Calculations on In2SnBr4 [C2/m, No. 12] with DD-RSH-CAM yield a calculated direct band gap of 2.877 eV.
Calculations on C8H8O2Se2 [P-1, No. 2] with HSE06+D3 yield a calculated direct band gap of 1.896 eV.
Calculations on C8H9N3O2Se2 [P-1, No. 2] with DD-RSH-CAM yield a calculated direct band gap of 4.691 eV.
With HSE06+D3, we obtain for RuBi4Cl2 [I4/m, No. 87] a calculated direct band gap of 1.290 eV.
With HSE06 hybrid DFT, we obtain for CuAlS2 [R3m, No. 160] a calculated direct band gap of 2.911 eV and a median ħω of optical transitions of 7.324 eV. Measurements on CuAlS2 (chalcopyrite, I-42d) find a band gap of 3.5 eV (direct).
With optB88-vdW, we obtain for C6H10Br2N2Pt [P21/c, No. 14] a calculated direct band gap of 2.602 eV.
With HSE06 hybrid DFT, we obtain for La3Cu3Bi4 [I-43d, No. 220] (+2% uniaxial strain along [110]) a calculated direct band gap of 0.553 eV.
Calculations on C2H6Cl5TaTe [Cmc21, No. 36] with mTASK yield a calculated direct band gap of 2.669 eV.
Calculations on V2MoO8 [Cmm2, No. 35] with HSE06 hybrid DFT yield a calculated direct band gap of 2.558 eV.
With HSE06+D3(BJ), we obtain for C4H6AuF6N2P [Pa-3, No. 205] a calculated direct band gap of 5.901 eV.
With MGGAC, we obtain for Hf3SSe3Te2 [Cm, No. 8] (-1.6% biaxial strain in the (100) plane) a calculated direct band gap of 0.437 eV.
With HSE06 hybrid DFT, we obtain for Au2AsPO8 [P-4] a calculated direct band gap of 3.602 eV.
With rVV10, we obtain for C16H4Cl4N4 [P-1, No. 2] (+0.5% biaxial strain in the (001) plane) a calculated direct band gap of 1.580 eV.
Calculations on Sr2SnZr3O9 [P4/mmm, No. 123] with DFT (PBEsol) yield a calculated direct band gap of 2.856 eV.
With PBEsol+U, we obtain for ordered Ba0.25Sr0.75O [Pm-3m, No. 221] a calculated direct band gap of 2.380 eV.
With TASK, we obtain for orthorhombic BaTiO3 (+3.6% shear strain between [001] and [010]) a calculated direct band gap of 3.527 eV. Experiment gives unstrained BaTiO3 (P4mm) a smallest direct gap of 3.05 eV (298 K, optical absorption).
Calculations on Be2Zn3Se2Te3 [R3m, No. 160] with r2SCAN meta-GGA yield a calculated direct band gap of 1.657 eV.
Calculations on FeGa3 [P42/mnm, No. 136] (+0.75% uniaxial strain along [100]) with HSE06 hybrid DFT yield a calculated direct band gap of 1.556 eV, a strain energy of 0.430 meV/atom and a uniaxial stress σ (positive in tension) of 1.391 GPa.
With WC, we obtain for LuSiNO2 [Imma, No. 74] a calculated direct band gap of 2.183 eV.
With DFT-LDA, we obtain for C12H16CdN2O8 [C2/m, No. 12] (at 4.5 GPa) a calculated direct band gap of 3.027 eV.
With HSE06+D3(BJ), we obtain for C5H7N11O6 [P-1] (at 3 GPa) (remark: doubtful: the cell isn't fully relaxed) a calculated direct band gap of 3.024 eV.
With QSGW, we obtain for La2AlInO6 [R-3, No. 148] a calculated direct band gap of 7.237 eV and a median ħω of optical transitions of 11.44 eV.
With SCAN, we obtain for SnZrBr6 [C2/m, No. 12] a calculated direct band gap of 2.192 eV.
With HSE06 hybrid DFT, we obtain for Bi2InGaC2O2 [P3m1, No. 156] a calculated direct band gap of 1.671 eV.
Calculations on HP3-SiS2 (at 1.5 GPa) with WC yield a calculated direct band gap of 3.040 eV.
Calculations on CsZnAlP2 [C2/m, No. 12] with r2SCAN meta-GGA yield a calculated direct band gap of 1.771 eV.
With LDA (VWN), we obtain for C6H3Cl3 [C2/c] a calculated direct band gap of 3.633 eV.
Calculations on C8O4Te2 [Pnnm] (+1% biaxial strain in the (001) plane) with vdW-DF-cx yield a calculated direct band gap of 0.878 eV.
Calculations on Hf2Zr2Se7Te [Pm] (+1.5% uniaxial strain along [100], other dimensions held) with B3PW91 yield a calculated direct band gap of 0.921 eV.
Calculations on bromoform (CHBr3) [P63] (at 2 GPa) with PBE0 yield a calculated direct band gap of 5.744 eV.
Calculations on rutile MgF2 [P42/mnm, No. 136] (+2% biaxial strain in the (110) plane) with HSE06 hybrid DFT yield a calculated direct band gap of 9.217 eV. Experiment gives unstrained MgF2 (P42/mnm) a band gap of 12.4 eV (reflectance).
Calculations on Sr2PbO4 [I4/mmm] (on the lattice of Sr2SnO4) with vdW-DF-C09 yield a calculated direct band gap of 1.828 eV. In the lab, Sr2PbO4 (Pbam) shows an optical gap of 1.75 eV (roughly, at room temperature, by diffuse reflectance, on a powder).